Computed values

zircon-type LuVO4 (I41/amd) by PBEsol → computed E_g^dir 2.875 eV [experiment: band gap 3.87 eV (luminescence excitation spectra)]